Computed values

Task: estimate the r2SCAN+rVV10 result for monoclinic AuPSe₂ (Pm) (lattice fixed to that of AuPS₂).
Answer: near-Fermi-level density of states (DOS, window half-width ≈ 0.2 eV) 0.251 states/eV per atom and Fermi-surface average of vF 3.188 10⁵ m/s

Task: estimate the SevenNet-0 (machine-learned potential) result for orthorhombic La₃Pd₄Cu₄ (Immm) (remark: without LO-TO splitting).
Answer: highest-frequency Γ mode without LO–TO splitting 189 1/cm

Q: What does HSE06 give for orthorhombic Sr₂CaSe₃ (Cmcm)?
A: The computed min. direct gap is 2.747 eV and the harmonic mean of the directional hole effective masses is 0.387 m₀.

Task: estimate the LDA (VWN) result for trigonal disilver selenide (P3̄m1).
Answer: near-Fermi-level density of states (DOS, window half-width ≈ 0.2 eV) 0.295 states/eV per atom

Task: estimate the PBEsol result for Nb2WGe2 (P4/mbm).
Answer: near-Fermi-level density of states (DOS, window half-width ≈ 0.2 eV) 0.601 states/eV per atom, Hill shear modulus 105.2 GPa, Young's modulus (Voigt–Reuss–Hill average) 270.5 GPa, elastic stiffness coefficient c11 343.5 GPa, elastic stiffness coefficient c12 164.4 GPa and elastic stiffness coefficient c13 152.8 GPa

Task: estimate the vdW-DF3-opt2 result for orthorhombic La₂SbTe (Cmme).
Answer: average volume per atom 33.9 A^3/atom

Q: What does BEEF-vdW give for rhombohedral AuAg (R3̄m)?
A: The near-Fermi-level density of states (DOS, window half-width ≈ 0.2 eV) is 0.286 states/eV per atom, the Fermi-surface average of vF is 13.40 10⁵ m/s, the Hill shear modulus is 22.95 GPa, the Young's modulus (Voigt–Reuss–Hill average) is 63.77 GPa, the relative energy vs. the I41/amd polymorph is 13.06 meV per atom and the ν_VRH is 0.390.

Q: What does WC give for Na2LiSbTe4 (I-4) (remark: doubtful: the gap is so narrow that the bands may be inverted)?
A: The harmonic mean of the directional hole effective masses is 0.642 m₀.

Task: estimate the PET-OMat-S (machine-learned potential) result for orthorhombic MgYPd (Pnma).
Answer: lowest zone-centre optic mode frequency (negative when imaginary) 62.80 1/cm

Task: estimate the LDA result for monoclinic TiSnS₂Se₂ (C2/m).
Answer: near-Fermi-level density of states (DOS, window half-width ≈ 0.2 eV) 0.271 states/eV per atom

Task: estimate the r2SCAN result for hexagonal V₄ZnAlC₂ (P6̄m2) (under uniaxial strain of +3% in the [11̄00] direction).
Answer: near-Fermi-level density of states (DOS, window half-width ≈ 0.2 eV) 0.586 states/eV per atom, E(ε) − E(0) 9.586 meV per atom and uniaxial stress σ (positive in tension) 8.638 GPa

Task: estimate the MS-B86bl result for cubic Ta₇Ru (Im3̄m).
Answer: average volume per atom 17.1 A^3/atom

Task: estimate the PBEsol result for monoclinic Fe₃Sn₄ (C2/m) (external pressure of 1.5 GPa).
Answer: average volume per atom 17.6 A^3/atom

Task: estimate the PBEsol+DMFT result for tetragonal NbSn (I4/mmm).
Answer: max. long-lived d moment (PM state) 0.118 μ_B, maximum short-time (τ = 0) d-shell moment 1.729 μ_B and m*/m_band 1.121

Task: estimate the HSE06 result for tetragonal yttrium orthoniobate (I4₁/a) (external pressure of 6 GPa).
Answer: computed min. direct gap 5.777 eV
In the lab, YNbO4 (monoclinic fergusonite, C2/c) at ambient pressure shows a band gap of 4.55 eV (powder, UV-vis diffuse reflectance).

Task: estimate the LDA result for trigonal Fe₆O (P3̄1m).
Answer: near-Fermi-level density of states (DOS, window half-width ≈ 0.2 eV) 1.137 states/eV per atom, spin polarization near the Fermi level -48.61 % and highest spin moment of any atom 2.660 μ_B